Calculated properties

r2SCAN gives CaSnGeO5 (space group P-1, no. 2) a magnetization M of 0.00 Bohr magnetons per atom.

PBEsol gives perovskite GdScO3 (temperature: 300, grain: 20) (remark: without scattering by spins) a phonon thermal conductivity κph in the best heat-conducting direction at room temperature (Boltzmann transport, PBEsol functional) of 3.48 W/m-K, an average κL at room temperature without isotope scattering (PBEsol, phonon BTE) of 3.36 W/m-K, an a-axis lattice thermal conductivity at room temperature (BTE, PBEsol) of 3.32 W/m-K, a κL along b at room temperature (BTE, PBEsol) of 3.19 W/m-K and a phonon contribution to the thermal conductivity along c at room temperature (Peierls–Boltzmann equation, GGA-PBEsol) of 3.48 W/m-K. Measurements on it find a thermal conductivity of 3.5 W/(m K) (350 K, 3-omega).

r2SCAN predicts that B2 W0.5Mo0.5 has an incompressibility of 298 GPa.

r2SCAN+rVV10 gives Ba2CuGeSi2 (space group Imm2, no. 44) a modulus of rigidity of 37 GPa and a Young's modulus E of 91 GPa.